Computed values

When LaCeCl6 (space group P-6) is calculated with GGA-PBE, the net magnetization is 0.1 μB per atom. We ran GGA-PBE on Cd2SeSO8 (space group C2/m) (2 + 2 superlattice) and found that its mean bond length at the S site for 4-fold coordination is 1.496 angstrom and its mean bond length at the Se site for 4-fold coordination is 1.677 angstrom. When a sheet of InGaSe2 is calculated with r²SCAN+rVV10, the calculated minimum direct band gap is 2.079 eV. We ran DFT-LDA on an atomically thin sheet of indium(II) telluride (InTe) (two monolayers in the same orientation, tellurium above indium) (remark: doubtful) and found that its ionization energy is 5.2 eV. When an atomically thin sheet of Zn₂PBr is calculated with PBE+D3(BJ), the calculated energy gap is 0.4 eV. We ran r²SCAN on HfMgZn₄ (space group F4̄3m) (1/1 superlattice) (remark: doubtful) and found that its electronic density of states near the Fermi level (within about 0.4 eV) is 0.518 states/eV per atom. When 4H-zinc monosulfide (space group P6₃mc) is calculated with AM05, the harmonic mean of the directional hole effective masses is 0.406 m_e. Experimentally, ZnS (phase not stated) has a hole mass of 0.58 m_e. We ran PBEsol+D3(BJ) on an atomically thin sheet of Sb₂SSeTe (remark: doubtful) and found that its ionization energy is 5.8 eV. We ran PET-OMat-S (machine-learned potential) on ordered Ga₀.₅Al₀.₅As₀.₅P₀.₅ (space group Pm) (1/1 superlattice) and found that its average volume per atom is 22 Å³/atom. When ordered Sn₀.₅Ge₀.₅SSe (space group P3m1) (1/1 superlattice) is calculated with r²SCAN+D3(BJ), the bulk modulus B_0 is 36 GPa. We ran GGA-PBEsol on Mn₂FeCoPt₂Ni₂ (space group P4mm) (2/2 superlattice) and found that its net magnetization is 1.7 μB per atom. When an atomically thin sheet of Bi₂SeTe₂ (180°-twisted bilayer, Te-on-Se stacking) is calculated with vdW-DF-cx (remark: doubtful), the conduction band minimum below the vacuum level is 4.5 eV. We ran PBE+D3 on an atomically thin sheet of Sb₂SeTe₂ (remark: doubtful: it includes the strain energy of another functional's geometry) and found that its enthalpy of formation is -0.1 eV atom⁻¹. When ordered W₀.₅Mo₀.₅SeS (space group P6̄m2) (4/4 superlattice) is calculated with GFN1-xTB (tight binding), the elastic stiffness constant C33 is 82.03 GPa, the elastic stiffness constant C44 is 10.85 GPa and the ν_VRH is 0.259. When ordered InMg₀.₅Zn₀.₅SiN₃ (space group P1) (2/2 superlattice) is calculated with r²SCAN, the average volume per atom is 12 Å³/atom. When TaTiNb₂Re₄ (space group P2/m) (1/1 superlattice) is calculated with LAK, the average volume per atom is 16 Å³/atom. We ran rSCAN on an atomically thin sheet of CrPI and found that its electronic density of states near the Fermi level (within about 0.2 eV) is 0.515 states/eV per atom, its electron spin polarization in an energy window around E_F is 100 % and its maximum site-projected spin moment is 2.581 μ_B. We ran rVV10 on ordered Ta₀.₅Nb₁.₅BiP (space group Pmm2) and found that its electronic density of states near the Fermi level (within about 0.4 eV) is 0.452 states/eV per atom. When CoRhNi₂Cu₂ (space group P3m1) (1/1 superlattice) is calculated with r²SCAN, the electronic density of states near the Fermi level (within about 0.4 eV) is 0.903 states/eV per atom, the electron spin polarization in an energy window around E_F is -58.82 % and the maximum site-projected spin moment is 2.040 μ_B. When TaNbCN (space group P3) (2 + 2 superlattice) is calculated with PET-MAD-S 1.6 (machine-learned potential), the G_H is 158.6 GPa and the Hill Young's modulus E_H is 397.3 GPa. We ran rev-vdW-DF2 on an atomically thin sheet of LuTlPI (two monolayers in the same orientation, thallium above iodine) (remark: doubtful) and found that its conduction band minimum below the vacuum level is 4.0 eV. When silver aluminum ditelluride (AgAlTe₂) (space group P3m1) is calculated with DFT-LDA, the average volume per atom is 30 Å³/atom. In the lab, AgAlTe2 (I-42d) shows a volume of 29.31 Å³/atom (diffraction). When 1T-nickel ditelluride (space group P3̄m1) is calculated with GGA-PBEsol, the electronic density of states near the Fermi level (within about 0.4 eV) is 0.538 states/eV per atom. We ran vdW-DF-C09 on CoNiGeSi (space group Pm) and found that its electronic density of states near the Fermi level (within about 0.4 eV) is 0.386 states/eV per atom. When FeCoNi (space group Pmm2) (1/1 superlattice) is calculated with GGA-PBE, the electronic density of states near the Fermi level (within about 0.4 eV) is 1.103 states/eV per atom, the electron spin polarization in an energy window around E_F is -51.65 % and the maximum site-projected spin moment is 2.452 μ_B. We ran PW91 on GdC (space group Fm3̄m) (remark: doubtful) and found that its electronic density of states near the Fermi level (within about 0.4 eV) is 0.931 states/eV per atom and its electron spin polarization in an energy window around E_F is -36.97 %. When Ta₆SnSb (space group Pm3̄) (1/1 superlattice) is calculated with PET-OMAD-S (machine-learned potential), the average volume per atom is 18 Å³/atom. We ran GGA-PBE on CdPbHg₂Se₄ (space group P3m1) (1/1 superlattice) and found that its conduction-band effective mass is 0.09 m_e. We ran DFT-LDA on EuGe2 (space group P6/mmm) and found that its average volume per atom is 21 Å³/atom. We ran r²SCAN+D3(BJ) on orthorhombic silicon(IV) sulfide and found that its average volume per atom is 24 Å³/atom. Measurements on it find a volume of 24.96 Å³/atom (diffraction). When scandium orthoniobate (ScNbO₄) (space group Cmmm) is calculated with SevenNet-0 (machine-learned potential), the bulk modulus B_0 is 178 GPa. When HfTiCN (space group P3m1) (3 + 3 superlattice) is calculated with RPBE (remark: doubtful: it includes the strain energy of another functional's geometry), the enthalpy of formation is -1.0 eV atom⁻¹.